Relaxed structures from a DFT study of Mn on Te's site in TeO2 (P41212)

They can include metastable forms and reference structures, such as a clean host or a free molecule. Learned potentials proposed many of the starting structures, and made any amorphous part.

A periodic cell (MnO32Te15, charge +3), relaxed in r2SCAN with forces of up to 0.22 eV/Å left:
48
Lattice="-9.6885 0 0 0 -9.6885 0 -4.8443 -4.8443 7.7035" pbc="T T T"
Te -4.682 -9.551 0.013
Mn -9.315 -9.315 0.001
Te -4.653 -4.653 0.001
O -3.053 -6.02 0.442
O -7.9 -5.977 0.51
O -3.159 -1.16 0.485
O -8.791 -1.14 0.588
O -9.012 -8.334 1.228
O -4.144 -8.415 1.413
O -9.023 -3.623 1.483
O -4.072 -3.604 1.455
Te -2.538 -7.112 1.879
Te -7.615 -2.206 1.935
Te -2.56 -2.234 1.925
Te -7.231 -6.95 1.968
O -6.205 -10.407 2.434
O -6.001 -5.472 2.379
O -10.979 -10.255 2.457
O -10.983 -5.521 2.45
O -3.701 -11.435 3.343
O -8.467 -6.565 3.322
O -3.673 -6.614 3.307
O -8.588 -11.444 3.449
Te -4.847 -5.039 3.848
Te -5.037 -9.881 3.851
Te -9.885 -9.691 3.856
Te -9.842 -4.999 3.851
O -6.602 -3.74 4.254
O -11.459 -8.515 4.398
O -6.588 -8.545 4.361
O -11.408 -3.623 4.382
O -5.413 -6.131 5.247
O -5.564 -11.047 5.269
O -10.32 -10.844 5.325
O -10.364 -6.139 5.254
Te -11.796 -12.076 5.737
Te -7.053 -12.456 5.768
Te -11.957 -7.381 5.827
Te -7.078 -7.405 5.779
O -8.465 -4.179 6.223
O -13.259 -8.988 6.292
O -8.447 -8.917 6.251
O -13.172 -4.173 6.481
O -5.978 -13.627 7.113
O -10.82 -12.741 7.195
O -6.002 -8.001 7.218
O -10.864 -7.897 7.263
Te -14.395 -9.524 7.691

A periodic cell (MnO32Te15, charge +1, atomic moments summing to 1.9 μB), relaxed in r2SCAN with forces of up to 0.26 eV/Å left:
48
Lattice="-9.6885 0 0 0 -9.6885 0 -4.8443 -4.8443 7.7035" pbc="T T T"
Te -4.704 -9.557 0.01
Te -4.674 -4.673 0.001
O -3.077 -6.033 0.486
O -7.884 -5.946 0.513
O -8.532 -1.161 0.469
O -3.158 -1.175 0.483
O -8.89 -8.378 1.328
O -4.138 -8.442 1.414
O -4.11 -3.594 1.432
O -9.055 -3.615 1.462
Te -7.623 -2.184 1.849
Te -2.55 -7.137 1.916
Te -7.275 -7.004 1.945
Te -2.563 -2.25 1.919
O -6.199 -10.368 2.425
O -10.996 -10.285 2.434
O -6.033 -5.461 2.422
O -10.975 -5.52 2.456
O -3.715 -11.447 3.323
O -8.478 -6.566 3.322
O -3.689 -6.627 3.328
O -8.611 -11.421 3.364
Te -9.863 -9.742 3.823
Te -5.041 -9.885 3.852
Te -9.833 -4.991 3.852
Te -4.901 -5.018 3.88
O -6.578 -3.764 4.34
O -6.601 -8.557 4.382
O -11.47 -8.529 4.378
O -11.404 -3.629 4.379
O -5.525 -11.041 5.279
O -10.303 -10.872 5.283
O -10.364 -6.128 5.251
O -5.441 -6.147 5.274
Te -11.843 -12.115 5.756
Te -11.98 -7.392 5.791
Te -7.095 -7.406 5.787
Te -7.029 -12.464 5.854
O -8.457 -4.211 6.244
O -13.286 -8.981 6.29
O -8.438 -8.953 6.274
O -13.213 -4.05 6.373
O -6 -13.368 7.233
O -10.786 -12.725 7.188
O -6.019 -8.001 7.222
O -10.878 -7.919 7.221
Mn -14.127 -14.13 7.699
Te -14.401 -9.547 7.694

A periodic cell (MnO32Te15, charge -1, atomic moments summing to 3.8 μB), relaxed in r2SCAN with forces of up to 0.24 eV/Å left:
48
Lattice="-9.6885 0 0 0 -9.6885 0 -4.8443 -4.8443 7.7035" pbc="T T T"
Te -4.703 -9.562 0.004
Mn -9.199 -9.2 0
Te -4.703 -4.702 0.001
O -3.083 -6.029 0.509
O -3.106 -1.157 0.504
O -8.12 -1.036 0.466
O -8.058 -6.074 0.557
O -4.165 -8.421 1.404
O -9.009 -3.559 1.392
O -4.14 -3.585 1.399
O -9.032 -8.429 1.673
Te -7.491 -2.165 1.839
Te -2.541 -7.158 1.92
Te -2.539 -2.254 1.926
Te -7.49 -7.193 1.985
O -6.141 -10.303 2.437
O -10.882 -5.557 2.419
O -6.102 -5.514 2.425
O -11.024 -10.343 2.481
O -3.738 -11.454 3.301
O -8.57 -11.42 3.316
O -3.649 -6.608 3.328
O -8.468 -6.551 3.473
Te -4.984 -4.998 3.841
Te -9.841 -9.828 3.862
Te -4.992 -9.836 3.855
Te -9.811 -4.967 3.851
O -11.397 -3.628 4.231
O -6.611 -8.583 4.407
O -11.453 -8.495 4.375
O -6.577 -3.728 4.39
O -5.498 -6.182 5.221
O -5.459 -10.988 5.271
O -10.359 -10.947 5.277
O -10.399 -6.04 5.283
Te -12.038 -12.335 5.717
Te -12.002 -7.385 5.783
Te -7.099 -7.381 5.779
Te -7.011 -12.336 5.866
O -13.276 -4.187 6.029
O -13.269 -9.006 6.298
O -8.432 -8.982 6.306
O -8.407 -4.164 6.312
O -10.922 -12.902 7.146
O -5.882 -12.968 7.239
O -10.876 -7.93 7.196
O -6.003 -7.948 7.203
Te -14.407 -9.544 7.701

A periodic cell (MnO32Te15, charge -3, atomic moments summing to 2.3 μB), relaxed in r2SCAN with forces of up to 0.15 eV/Å left:
48
Lattice="-9.6885 0 0 0 -9.6885 0 -4.8443 -4.8443 7.7035" pbc="T T T"
Te -9.627 -4.662 0.041
O -7.904 -0.914 0.153
O -3.072 -6.035 0.527
O -2.956 -1.11 0.569
O -8.137 -5.957 0.659
O -4.143 -3.532 1.314
O -4.139 -8.445 1.385
O -9.198 -3.478 1.434
O -9.021 -8.481 1.57
Te -2.528 -7.172 1.918
Te -7.706 -1.914 1.891
Te -7.57 -7.239 1.953
Te -2.503 -2.288 1.961
O -6.119 -10.226 2.408
O -6.16 -5.541 2.401
O -10.898 -5.563 2.459
O -10.921 -10.539 2.653
O -3.764 -11.441 3.272
O -3.656 -6.636 3.308
O -8.513 -6.665 3.487
Te -4.972 -9.808 3.833
Te -5.027 -4.979 3.768
O -8.464 -11.505 3.853
Te -9.82 -4.929 3.879
Te -9.776 -9.924 4.049
O -11.273 -3.576 4.277
O -6.622 -8.593 4.393
O -11.443 -8.457 4.363
O -6.561 -3.736 4.378
O -5.545 -6.2 5.138
O -5.474 -10.975 5.221
O -10.41 -5.999 5.319
O -10.468 -10.774 5.546
Te -7.118 -7.35 5.723
O -3.667 -4.389 5.681
Te -7.008 -12.325 5.835
Te -12.032 -7.369 5.769
Te -12.194 -12.51 5.858
O -8.434 -9.016 6.284
O -8.338 -4.232 6.311
O -13.292 -8.98 6.361
O -10.821 -13.03 7.103
O -5.785 -12.933 7.138
O -10.851 -7.946 7.134
O -6.033 -7.908 7.152
Mn -13.889 -13.976 7.507
Te -9.496 -14.469 7.7
Te -9.609 -9.527 7.666

A periodic cell (MnO32Te15, charge -3, atomic moments summing to 3.7 μB), relaxed in r2SCAN with forces of up to 0.25 eV/Å left:
48
Lattice="-9.6885 0 0 0 -9.6885 0 -4.8443 -4.8443 7.7035" pbc="T T T"
Te -4.653 -9.622 0.001
Te -9.622 -4.663 0.033
O -7.867 -0.934 0.134
O -3.076 -6.035 0.528
O -2.972 -1.115 0.57
O -8.114 -5.944 0.652
O -4.144 -3.54 1.328
O -4.135 -8.449 1.391
O -9.206 -3.469 1.421
O -9.009 -8.476 1.562
Te -2.525 -7.169 1.916
Te -7.692 -1.93 1.874
Te -7.559 -7.223 1.951
Te -2.519 -2.284 1.97
O -6.125 -10.223 2.402
O -6.152 -5.544 2.406
O -10.9 -5.561 2.46
O -10.93 -10.539 2.654
O -3.778 -11.443 3.28
O -3.655 -6.632 3.306
O -8.507 -6.645 3.483
O -8.459 -11.493 3.841
Te -4.988 -9.809 3.829
Te -5.021 -4.983 3.782
Te -9.827 -4.931 3.883
Te -9.789 -9.915 4.046
O -11.286 -3.58 4.28
O -6.643 -8.597 4.384
O -11.429 -8.451 4.366
O -6.568 -3.75 4.386
O -5.548 -6.222 5.129
O -5.483 -10.97 5.221
O -10.401 -6.001 5.326
O -10.483 -10.777 5.541
Te -7.128 -7.362 5.724
O -3.655 -4.407 5.713
Te -7.003 -12.326 5.837
Te -12.022 -7.364 5.78
Te -12.193 -12.502 5.856
O -13.301 -8.975 6.348
O -8.449 -9.021 6.28
O -8.336 -4.236 6.316
O -10.822 -13.013 7.107
O -5.753 -12.923 7.121
O -10.851 -7.946 7.146
O -6.05 -7.928 7.152
Mn -13.874 -13.965 7.513
Te -9.613 -9.522 7.674

A periodic cell (MnO32Te15, charge -2, atomic moments summing to 4.7 μB), relaxed in r2SCAN with forces of up to 0.16 eV/Å left:
48
Lattice="-9.6885 0 0 0 -9.6885 0 -4.8443 -4.8443 7.7035" pbc="T T T"
Mn -9.404 -9.405 0.001
Te -9.546 -4.752 0.006
Te -4.684 -4.685 0.002
O -3.08 -6.003 0.516
O -8.077 -1.238 0.479
O -3.073 -1.108 0.506
O -8.064 -6.079 0.554
O -4.19 -8.395 1.379
O -9.01 -3.653 1.443
O -4.116 -3.546 1.383
O -8.972 -8.41 1.697
Te -2.549 -7.156 1.917
Te -7.463 -2.287 1.868
Te -2.507 -2.224 1.915
Te -7.522 -7.241 1.985
O -6.144 -10.332 2.446
O -10.857 -5.585 2.416
O -6.063 -5.441 2.406
O -10.98 -10.325 2.473
O -8.572 -11.462 3.31
O -3.71 -11.436 3.294
O -3.639 -6.579 3.327
O -8.423 -6.517 3.505
Te -4.997 -4.935 3.836
Te -9.78 -9.839 3.868
Te -4.997 -9.84 3.852
Te -9.8 -4.955 3.851
O -11.361 -3.576 4.199
O -6.592 -8.554 4.41
O -11.422 -8.48 4.377
O -6.618 -3.725 4.394
O -5.483 -6.134 5.232
O -5.489 -10.987 5.258
O -10.287 -10.905 5.299
O -10.43 -6.01 5.288
Te -12.086 -12.366 5.72
Te -7.13 -12.307 5.838
Te -11.998 -7.391 5.789
Te -7.069 -7.351 5.789
O -13.255 -4.128 6.008
O -13.237 -9.033 6.325
O -8.39 -8.962 6.324
O -8.497 -4.165 6.259
O -10.924 -12.907 7.15
O -6.081 -12.922 7.226
O -10.845 -7.924 7.188
O -5.953 -7.916 7.197
Te -9.596 -14.39 7.695

A periodic cell (MnO32Te15, atomic moments summing to 2.8 μB), relaxed in r2SCAN with forces of up to 0.29 eV/Å left:
48
Lattice="-9.6885 0 0 0 -9.6885 0 -4.8443 -4.8443 7.7035" pbc="T T T"
Te -4.702 -9.559 0.003
Te -4.69 -4.692 0
O -7.926 -5.98 0.514
O -3.087 -6.032 0.498
O -3.133 -1.18 0.484
O -8.281 -1.12 0.49
O -8.947 -8.393 1.405
O -4.14 -8.443 1.411
O -9.039 -3.593 1.432
O -4.13 -3.595 1.419
Te -7.356 -7.079 1.937
Te -2.557 -7.144 1.927
Te -2.557 -2.263 1.918
Te -7.533 -2.196 1.855
O -10.993 -10.317 2.417
O -6.17 -10.324 2.429
O -10.958 -5.518 2.449
O -6.073 -5.491 2.444
O -8.59 -11.426 3.343
O -3.717 -11.445 3.311
O -8.501 -6.579 3.347
O -3.692 -6.62 3.331
Te -9.843 -9.802 3.815
Te -5.015 -9.858 3.851
Te -9.829 -4.984 3.853
Te -4.958 -4.998 3.886
O -6.599 -8.556 4.394
O -11.462 -8.534 4.373
O -11.421 -3.652 4.359
O -6.582 -3.744 4.358
O -5.483 -11.012 5.274
O -10.334 -10.914 5.26
O -10.363 -6.111 5.259
O -5.472 -6.144 5.289
Te -7.041 -12.377 5.847
Te -11.922 -12.196 5.769
Te -11.986 -7.401 5.779
Te -7.107 -7.398 5.788
O -13.286 -8.985 6.293
O -8.435 -8.975 6.287
O -8.436 -4.196 6.272
O -13.232 -4.101 6.3
O -5.962 -13.123 7.21
O -10.821 -12.766 7.19
O -6.022 -7.973 7.221
O -10.875 -7.933 7.207
Mn -14.144 -14.145 7.702
Te -14.404 -9.544 7.701

A periodic cell (MnO32Te15, charge +2, atomic moments summing to 1 μB), relaxed in r2SCAN with forces of up to 0.19 eV/Å left:
48
Lattice="-9.6885 0 0 0 -9.6885 0 -4.8443 -4.8443 7.7035" pbc="T T T"
Te -4.675 -9.545 0.018
Te -4.658 -4.657 0.001
O -3.054 -6.011 0.467
O -7.852 -5.913 0.5
O -8.686 -1.158 0.531
O -3.159 -1.168 0.478
O -8.952 -8.315 1.279
O -4.115 -8.425 1.42
O -9.048 -3.611 1.479
O -4.1 -3.596 1.451
Te -2.531 -7.105 1.901
Te -7.259 -6.963 1.937
Te -7.64 -2.168 1.893
Te -2.571 -2.244 1.922
O -6.203 -10.372 2.422
O -11.004 -10.271 2.447
O -6.002 -5.488 2.397
O -10.973 -5.5 2.461
O -3.709 -11.446 3.34
O -3.667 -6.614 3.326
O -8.462 -6.547 3.316
O -8.605 -11.428 3.418
Te -9.884 -9.713 3.83
Te -5.046 -9.89 3.852
Te -9.819 -4.974 3.854
Te -4.869 -5.038 3.875
O -6.584 -3.759 4.287
O -6.601 -8.552 4.367
O -11.46 -8.509 4.377
O -11.39 -3.616 4.39
O -10.344 -6.129 5.247
O -5.527 -11.045 5.285
O -10.335 -10.844 5.309
O -5.428 -6.158 5.257
Te -7.011 -12.483 5.812
Te -11.808 -12.103 5.77
Te -11.951 -7.375 5.802
Te -7.089 -7.413 5.783
O -8.455 -4.203 6.227
O -13.271 -8.959 6.285
O -8.441 -8.942 6.254
O -13.158 -4.111 6.418
O -6.001 -13.53 7.171
O -10.758 -12.695 7.206
O -6.012 -8.001 7.227
O -10.859 -7.899 7.238
Mn -14.131 -14.133 7.701
Te -14.391 -9.518 7.687

A periodic cell (MnO32Te15, charge +3), relaxed in r2SCAN with forces of up to 0.37 eV/Å left:
48
Lattice="-9.6885 0 0 0 -9.6885 0 -4.8443 -4.8443 7.7035" pbc="T T T"
Te -4.681 -4.639 0.039
O -0.499 -0.761 0.033
Te -9.437 -4.582 0.069
O -3.07 -5.978 0.478
O -3.097 -1.12 0.534
O -7.828 -5.94 0.552
O -8.943 -8.534 1.239
O -4.132 -8.384 1.399
O -8.841 -3.336 1.398
O -4.128 -3.574 1.494
Te -2.508 -7.119 1.85
Te -7.232 -7 1.973
Te -2.543 -2.235 1.958
Te -7.106 -2.669 2.443
O -6.141 -10.574 2.478
O -10.987 -5.5 2.467
O -6.025 -5.472 2.477
O -10.945 -10.371 2.588
O -3.639 -6.675 3.325
O -8.51 -6.612 3.291
O -3.673 -11.431 3.396
O -8.334 -11.622 3.695
Te -5.007 -9.857 3.865
Te -9.86 -9.713 3.931
Te -4.75 -5.143 3.881
Te -9.842 -5.003 3.871
O -6.638 -8.584 4.313
O -6.568 -3.568 4.27
O -11.369 -8.521 4.444
O -11.402 -3.653 4.392
O -5.441 -6.241 5.192
O -5.583 -10.953 5.292
O -10.327 -6.127 5.291
O -10.28 -10.915 5.368
Te -7.298 -12.079 5.654
Te -11.827 -12.113 5.752
Te -7.095 -7.451 5.763
Te -11.92 -7.397 5.875
O -8.5 -8.954 6.247
O -8.372 -4.088 6.23
O -13.213 -8.988 6.274
O -13.407 -4.162 6.338
O -10.892 -12.83 7.206
O -6.025 -12.779 7.178
O -6.035 -8.11 7.167
O -10.852 -7.862 7.335
Mn -4.793 -13.85 7.555
Te -9.46 -14.37 7.681

A periodic cell (MnO32Te15, charge +2, atomic moments summing to 0.9 μB), relaxed in r2SCAN with forces of up to 0.26 eV/Å left:
48
Lattice="-9.6885 0 0 0 -9.6885 0 -4.8443 -4.8443 7.7035" pbc="T T T"
Te -4.662 -9.549 0.008
Te -4.702 -4.665 0.018
Te -9.49 -4.658 0.076
O -9.574 -0.97 0.088
O -3.036 -6.085 0.458
O -7.811 -5.914 0.515
O -3.112 -1.143 0.508
O -8.909 -8.354 1.235
O -4.152 -8.43 1.434
O -4.09 -3.627 1.461
O -8.947 -3.511 1.477
Te -2.527 -7.168 1.901
Te -2.539 -2.234 1.949
Te -7.267 -6.991 1.951
O -6.063 -5.42 2.442
Te -7.256 -2.586 2.449
O -11.023 -5.533 2.503
O -6.172 -10.559 2.593
O -11.04 -10.306 2.555
O -3.709 -6.658 3.318
O -8.505 -6.582 3.302
O -3.708 -11.487 3.373
O -8.564 -11.515 3.525
Te -4.805 -5.097 3.849
Te -9.874 -9.767 3.898
Te -9.867 -4.997 3.891
Te -4.992 -9.901 3.951
O -6.695 -3.502 4.207
O -6.594 -8.608 4.391
O -11.427 -3.662 4.405
O -11.429 -8.517 4.45
O -5.528 -6.14 5.193
O -10.346 -6.137 5.309
O -5.506 -11.018 5.394
O -10.317 -10.902 5.358
Te -7.226 -12.186 5.829
Te -11.887 -12.15 5.782
Te -7.107 -7.46 5.799
Te -11.949 -7.418 5.884
O -8.474 -4.106 6.226
O -13.27 -8.972 6.305
O -8.482 -8.98 6.259
O -13.417 -3.969 6.251
O -6.158 -13.097 7.167
O -10.895 -12.818 7.23
O -6.05 -8.084 7.224
O -10.853 -7.921 7.324
Mn -14.364 -13.945 7.604

A periodic cell (MnO64Te31, charge +3), relaxed in r2SCAN with forces of up to 0.14 eV/Å left:
96
Lattice="0 9.6885 -7.7035 9.6885 0 -7.7035 -9.6885 0 -7.7035" pbc="T T T"
O -1.447 9.065 -20.553
O 1.004 7.869 -19.75
Te -0.229 9.576 -19.237
Te 4.686 9.553 -19.219
O -1.736 6.003 -18.738
O -0.694 8.476 -17.777
O 4.153 8.492 -17.759
Te -2.284 7.138 -17.329
Te 2.481 7.282 -17.262
O 1.262 5.602 -16.887
O -3.612 5.538 -16.843
O 3.658 6.581 -16.015
O -5.985 6.617 -15.876
O -1.179 6.591 -15.901
Mn 0.013 0.662 -15.547
Te -4.729 4.996 -15.414
Te 0.168 5.058 -15.429
O 1.818 8.545 -14.963
O -3.071 3.688 -14.942
O 1.792 3.748 -14.886
O -3.156 8.523 -14.9
O 6.552 8.56 -14.887
O 0.646 1.113 -14.136
O 5.516 6.138 -14.03
O 0.696 6.177 -14.027
O -4.161 6.059 -13.947
Te -2.54 2.57 -13.545
Te -2.575 7.428 -13.48
Te 2.352 7.44 -13.524
Te 7.123 7.432 -13.487
Te 2.424 2.735 -13.438
O -6.069 4.239 -12.99
O -1.255 4.156 -13.012
Te -7.277 7.128 -12.986
O -1.251 9.028 -13.043
O 3.601 9.042 -12.996
O 3.673 4.172 -12.94
O -6.225 8.866 -12.814
O -3.664 3.13 -12.082
O 1.179 3.14 -12.107
O 5.935 7.847 -12.059
O -3.701 7.947 -12.053
O 1.221 7.971 -12.113
O 6.086 3.065 -11.944
Te -4.805 4.684 -11.691
Te -0.19 4.738 -11.563
Te 9.509 4.678 -11.562
Te -0.124 9.456 -11.599
Te 4.752 9.491 -11.562
Te 4.754 4.766 -11.46
O -6.718 6.289 -11.25
O -6.53 1.21 -11.063
O 3.131 1.224 -11.068
O -1.857 5.897 -11.093
O -1.741 1.211 -11.013
O 3.149 6.011 -11.045
O -0.658 8.225 -10.307
O 8.945 3.505 -10.188
O -5.527 3.715 -10.198
O -0.64 3.573 -10.15
O 4.207 3.618 -10.094
O 4.14 8.44 -10.133
Te 7.265 2.311 -9.801
Te -6.97 2.445 -9.736
Te -2.235 2.327 -9.579
Te 2.546 2.292 -9.618
Te -2.269 7.067 -9.648
Te 2.567 7.083 -9.598
O 1.266 0.698 -9.153
O -3.536 0.704 -9.078
O 6.099 0.712 -9.131
O -3.581 5.47 -9.149
O 1.335 5.482 -9.138
O -8.58 0.694 -9.028
O -5.989 1.8 -8.272
O -1.161 6.438 -8.276
O 3.67 1.746 -8.212
O 8.454 1.735 -8.221
O -1.105 1.781 -8.172
Te -4.693 0.171 -7.702
Te 0.157 0.164 -7.713
Te 4.986 0.169 -7.693
Te -4.681 4.982 -7.711
Te 0.208 4.96 -7.696
O -0.528 8.893 -7.697
O 1.805 3.651 -7.212
O -3.143 3.668 -7.145
O 0.735 1.246 -6.272
O 5.536 1.316 -6.295
O 0.75 6.113 -6.311
O -4.222 1.27 -6.235
Te -2.559 2.541 -5.753
Te 2.298 2.524 -5.791
O -1.273 4.146 -5.29
O 1.213 3.12 -4.368
O -1.798 1.089 -3.339

A periodic cell (MnO64Te31, charge +1, atomic moments summing to 1.9 μB), relaxed in r2SCAN:
96
Lattice="0 9.6885 -7.7035 9.6885 0 -7.7035 -9.6885 0 -7.7035" pbc="T T T"
O -1.325 9.114 -20.702
O 1.032 7.932 -19.763
Te -0.223 9.609 -19.26
Te 4.617 9.561 -19.328
O -1.716 5.956 -18.697
O 4.109 8.439 -17.9
O -0.744 8.485 -17.847
Te 2.561 7.141 -17.368
Te -2.277 7.106 -17.322
O -3.59 5.507 -16.821
O 1.269 5.519 -16.839
O 3.701 6.613 -15.963
O -1.142 6.589 -15.905
Te -4.714 4.975 -15.407
Te 0.175 5.013 -15.395
O -3.079 3.686 -14.907
O 1.842 3.778 -14.889
O -8.528 8.53 -14.932
O -3.102 8.545 -14.909
O 6.568 8.532 -14.926
O 1.769 8.557 -14.899
O 0.792 1.343 -14.08
O -4.181 6.096 -13.991
O 0.694 6.153 -13.989
O 5.548 6.154 -13.992
Te -7.643 7.494 -13.554
Te -2.565 2.589 -13.467
Te 2.416 2.704 -13.453
Te -2.585 7.413 -13.49
Te 2.321 7.419 -13.505
Te 7.15 7.459 -13.493
O -6.111 4.197 -12.993
O -1.258 4.184 -12.963
O 3.658 4.235 -12.951
O -1.209 8.949 -12.965
O 3.589 9.039 -12.967
O -6.25 9.057 -13.021
O -3.696 3.143 -12.078
O 1.203 3.164 -12.092
O 1.217 7.919 -12.053
O 6.016 7.949 -12.061
O -3.739 7.974 -12.116
O 6.018 3.075 -12.003
Te -0.14 4.741 -11.552
Te -4.98 4.788 -11.62
Te -0.083 9.468 -11.553
Te 4.738 9.551 -11.558
Te 4.784 4.711 -11.491
O -1.769 1.223 -11.057
O 3.07 1.199 -11.063
O -6.614 6.023 -11.107
O -6.525 1.211 -11.02
O -1.74 6.022 -11.05
O 3.142 5.999 -11.033
O -5.456 3.664 -10.157
O 9.054 3.445 -10.088
O -0.653 3.596 -10.141
O 4.192 3.584 -10.115
O -0.579 8.37 -10.108
O 4.179 8.438 -10.145
Te -6.984 2.422 -9.656
Te 7.491 2.051 -9.557
Te -2.271 2.325 -9.603
Te 2.553 2.29 -9.617
Te 2.588 7.126 -9.641
Te -2.232 7.152 -9.616
O 6.047 0.639 -9.166
O -3.534 0.695 -9.119
O 1.269 0.689 -9.126
O -3.535 5.549 -9.117
O 1.27 5.535 -9.1
O -8.341 0.791 -9.026
O 8.531 1.172 -8.178
O 3.679 1.738 -8.211
O -5.908 1.846 -8.221
O -1.13 1.774 -8.211
O -1.157 6.57 -8.184
O 3.688 6.613 -8.204
Te 4.966 0.131 -7.689
Te -4.676 0.177 -7.716
Te 0.152 0.154 -7.703
Mn -9.281 0.41 -7.704
Te -4.659 5.031 -7.703
Te 0.129 4.967 -7.719
O 1.735 3.678 -7.196
O -3.08 3.7 -7.147
O -4.17 1.268 -6.27
O 0.688 1.268 -6.28
O 5.534 1.27 -6.305
O 0.638 6.046 -6.24
Te 2.287 2.555 -5.788
Te -2.551 2.563 -5.741
O -1.255 4.113 -5.208
O 1.193 3.071 -4.344
Te -0.131 4.621 -3.782
O -1.758 1.039 -3.348

A periodic cell (MnO64Te31, charge -1, atomic moments summing to 3.8 μB), relaxed in r2SCAN with forces of up to 0.13 eV/Å left:
96
Lattice="0 9.6885 -7.7035 9.6885 0 -7.7035 -9.6885 0 -7.7035" pbc="T T T"
O -1.327 9.03 -20.679
O 1.104 7.981 -19.797
Te -0.179 9.573 -19.29
Te 4.658 9.571 -19.288
O -1.7 5.965 -18.711
O -0.72 8.442 -17.862
O 4.125 8.44 -17.88
Te -2.259 7.127 -17.332
Te 2.549 7.112 -17.338
O -3.558 5.503 -16.804
O 1.287 5.49 -16.785
O -1.133 6.625 -15.909
O 3.694 6.604 -15.932
Te -4.696 4.99 -15.408
Te 0.132 4.972 -15.389
O 1.619 3.589 -14.863
O -3.088 3.666 -14.881
O 1.735 8.51 -14.883
O 6.573 8.511 -14.898
O -8.154 8.63 -14.945
O -3.062 8.552 -14.907
O -4.185 6.128 -14.01
O 0.689 6.082 -13.973
O 5.523 6.104 -14.001
O 0.633 1.251 -13.727
Te -7.513 7.52 -13.567
Te -2.551 2.548 -13.462
Te -2.562 7.427 -13.482
Te 2.301 7.38 -13.486
Te 7.136 7.405 -13.48
Te 2.161 2.479 -13.419
O -1.232 4.134 -12.957
O -6.114 4.155 -12.965
O 3.596 4.182 -12.988
O -1.247 8.968 -12.953
O 3.616 8.98 -13.005
O -6.175 9.089 -13.008
O -3.678 3.104 -12.061
O 6.003 7.893 -12.056
O -3.725 7.988 -12.105
O 6.006 3.066 -12.049
O 1.202 7.909 -12.048
O 1.194 3.17 -11.948
Te 4.7 4.69 -11.578
Te 4.725 9.534 -11.583
Te -4.998 4.7 -11.534
Te -0.153 4.724 -11.529
Te -0.114 9.508 -11.526
O -6.517 1.194 -11.165
O -1.777 1.203 -11.065
O -6.62 6.007 -11.063
O -1.794 6.003 -11.057
O 3.106 6.012 -11.052
O 3.057 1.175 -11.05
O 4.135 8.457 -10.155
O 9.09 3.516 -10.103
O -5.506 3.596 -10.124
O -0.707 3.615 -10.106
O 4.155 3.576 -10.146
O -0.658 8.36 -10.136
Te -7.207 2.16 -9.693
Te -2.306 2.3 -9.625
Te 2.567 2.306 -9.619
Te -2.283 7.135 -9.631
Te 2.549 7.137 -9.65
Te 7.522 2.175 -9.545
O 6.138 0.649 -9.105
O -3.602 0.687 -9.138
O 1.279 0.674 -9.104
O -3.582 5.52 -9.11
O 1.249 5.518 -9.127
O -6.096 1.617 -8.251
O 8.634 1.537 -8.166
O -1.175 1.735 -8.229
O 3.712 1.748 -8.227
O -1.175 6.571 -8.215
O 3.67 6.601 -8.232
Te -4.715 0.13 -7.724
Te 0.144 0.143 -7.705
Te 4.992 0.127 -7.699
Mn -9.248 0.44 -7.704
Te -4.71 4.977 -7.704
Te 0.129 4.989 -7.71
O -3.084 3.691 -7.18
O 1.749 3.708 -7.181
O 5.52 1.246 -6.281
O -4.196 1.283 -6.327
O 0.676 1.275 -6.303
O 0.651 6.134 -6.303
Te -2.576 2.547 -5.773
Te 2.306 2.566 -5.788
O -1.251 4.125 -5.231
O 1.173 3.055 -4.359
Te -0.117 4.658 -3.825
O -1.704 1.105 -3.315
O 1.253 0.632 -1.681
